{"formula": "InGaAl₂O₆", "sg": "R3, no. 146", "xc": "HSE06@PBE", "calculated VBM–CBM gap [eV]": 4.9}
{"formula": "Pb₂Sn₈Se₅Te₅", "sg": "Cm, no. 8", "case": "biaxially strained by -1.6% in the (001) plane", "xc": "r²SCAN", "longest center-to-vertex distance in the Se coordination polyhedron [Å]": 3.415, "(001) out-of-plane strain [%]": 1.664}
{"formula": "Sc2O3", "sg": "R-3c", "xc": "rev-vdW-DF2", "mean atomic volume [Å3/atom]": 12, "lab value": "Sc2O3 (Ia-3): volume 11.96 Å³/atom (diffraction)"}
{"formula": "FeTiSbO₆", "sg": "P4₂nm, no. 102", "xc": "PBE+U", "total magnetic moment per atom [μB per atom]": 0.0}
{"formula": "monoclinic ZnWO₄", "case": "+1% biaxial strain in (001), no Poisson relaxation", "xc": "mBJ", "calculated VBM–CBM gap [eV]": 3.8}
{"formula": "4H-PbI₂", "sg": "P6₃mc, no. 186", "xc": "rev-vdW-DF2", "unit cell dimension a [Å]": 4.567, "c-axis lattice parameter [Å]": 14.11, "density ρ [g cm⁻³]": 6.007, "average nearest-neighbor distance [Å]": 3.250, "lab value": "a = 4.557, c = 13.958 Å (Cd(OH)Cl type (C27)); PbI2 (2H, P-3m1): density 6.16 g/cm³"}
{"formula": "Hg₄Zn₂Se₃Te₃", "sg": "Pm, no. 6", "xc": "PET-OMat-S (machine-learned potential)", "formation energy [eV atom⁻¹]": -0.3}
{"formula": "PbFeF4", "sg": "I4/mcm", "xc": "r²SCAN", "total magnetic moment per atom [μB per atom]": 0.7}
{"formula": "InGaAlSb3", "sg": "Imm2", "case": "+1% biaxial strain in the (100) plane", "xc": "GGA-PBEsol", "unit cell dimension a [Å]": 4.407, "cell parameter along the b axis [Å]": 4.486, "c-axis lattice parameter [Å]": 18.89, "density ρ [g cm⁻³]": 5.131, "average nearest-neighbor distance [Å]": 2.701, "shortest Al nearest-neighbour distance [Å]": 2.685}
{"formula": "R8 Si", "case": "biaxially strained by -1% in the (0001) plane", "xc": "SevenNet-0 (machine-learned potential)", "lowest optical phonon frequency at Γ (imaginary shown as negative) [cm⁻¹]": 107.4}
{"formula": "MgGe2ZrO5", "sg": "P3m1", "case": "+1.5% biaxial strain in the (0001) plane, other dimensions held", "xc": "r2SCAN+rVV10", "remark": "doubtful", "electron effective mass m* [m0]": 0.76}
{"formula": "CsCuMoS₄", "sg": "F4̄3m, no. 216", "xc": "GGA-PBEsol", "electron effective mass m* [m0]": 1.08}
{"formula": "AlB5As6", "sg": "Amm2", "xc": "PBE+D3(BJ)", "density ρ [g cm⁻³]": 3.957, "average nearest-neighbor distance [Å]": 1.983, "unit cell dimension a [Å]": 7.014, "cell parameter along the b axis [Å]": 3.457, "c-axis lattice parameter [Å]": 18.36, "average distance from the As site to the atoms in its nearest-neighbour shell [Å]": 1.980}
{"formula": "WMoSeSTe2", "sg": "P3m1", "xc": "rev-vdW-DF2", "formation energy [eV atom⁻¹]": -0.4}
{"formula": "ThGe₂", "sg": "I4₁/amd, no. 141", "case": "-2.25% biaxial strain in (001), no Poisson relaxation", "xc": "r²SCAN", "average nearest-neighbor distance [Å]": 2.681, "shortest Ge nearest-neighbour distance [Å]": 2.468, "longest center-to-vertex distance in the Ge coordination polyhedron [Å]": 2.734}
{"formula": "Pb₂HfSnO₆", "sg": "Pmm2, no. 25", "case": "biaxially strained by -2% in the (010) plane", "xc": "r²SCAN", "calculated VBM–CBM gap [eV]": 3.2}
{"formula": "WTiMo₂Te₈", "sg": "Pmm2, no. 25", "case": "-1.5% axial strain in the [100] direction", "xc": "optB88-vdW", "near-Fermi-level density of states (DOS, window half-width ≈ 0.4 eV) [states/eV per atom]": 0.434}
{"formula": "GeSb₂Se₂Te₂", "sg": "Imm2, no. 44", "xc": "PET-MAD-S 1.6 (machine-learned potential)", "remark": "without LO-TO splitting", "maximum zone-center phonon frequency (no LO-TO splitting) [cm⁻¹]": 223}
{"formula": "Hf₃NbS₈", "sg": "P4̄m2, no. 115", "xc": "GGA-PBE", "density ρ [g cm⁻³]": 6.132, "average nearest-neighbor distance [Å]": 2.517, "unit cell dimension a [Å]": 4.349, "c-axis lattice parameter [Å]": 12.67, "average distance from the Nb site to its 4 nearest neighbors [Å]": 2.490}
{"formula": "PtPdSi₂", "sg": "Pmn2₁, no. 31", "case": "-1% axial strain in the [100] direction", "xc": "DFT-LDA", "unit cell dimension a [Å]": 3.492, "cell parameter along the b axis [Å]": 5.559, "c-axis lattice parameter [Å]": 5.982, "density ρ [g cm⁻³]": 10.23, "average nearest-neighbor distance [Å]": 2.417, "shortest Pd nearest-neighbour distance [Å]": 2.411}
{"formula": "Li₃Bi", "sg": "P6₃/mmc, no. 194", "case": "+2.4% strain along [112̄0], no Poisson relaxation", "xc": "GGA-PBEsol", "lowest optical phonon frequency at Γ (imaginary shown as negative) [cm⁻¹]": 37.00}
{"formula": "ZrTiCu₂", "sg": "Cm, no. 8", "xc": "DFT-LDA", "remark": "doubtful: it includes the strain energy of another functional's geometry", "formation energy [eV atom⁻¹]": -0.1}
{"formula": "BaCaNb2O6", "sg": "P4/mmm", "case": "-4.5% biaxial strain in the (001) plane", "xc": "GGA-PBEsol", "mean atomic volume [Å3/atom]": 12}
{"formula": "orthorhombic Ba₂LaCu₃O₇", "case": "biaxially strained by +1.5% in the (001) plane", "xc": "GGA-PBE", "calculated VBM–CBM gap [eV]": 0.0}